When diantimony trioxide (Pccn, orthorhombic) is calculated with PBE+D3(BJ), the calculated lowest direct bandgap is 1.937 eV. Experimentally, it has a band gap of 3.32 eV (powder, UV-Vis diffuse reflectance). When TaSnTe4 (P3m1) is calculated with PBE+D3(BJ), the volumetric mass density is 7.866 g/cm^3, the mean nearest-neighbour distance is 2.866 Å, the cell parameter a is 3.843 Å, the c-axis lattice parameter is 13.37 Å and the ⟨d_NN⟩ (Ta site, 6-fold coordination) is 2.823 Å. We ran GGA-PBEsol on full-Heusler Ru₂MnSi (+1.5% biaxial strain in the (001) plane) and found that its volumetric mass density is 9.322 g/cm^3, its mean nearest-neighbour distance is 2.546 Å, its d_min(Si–first shell) is 2.546 Å, its distance from silicon to the furthest atom in its first coordination sphere is 2.546 Å and its relative change in the (001) interplanar spacing is -1.337 %. We ran r2SCAN meta-GGA on ZrGeSi₂O₈ (P3, trigonal) and found that its conduction-band effective mass is 0.64 m_0.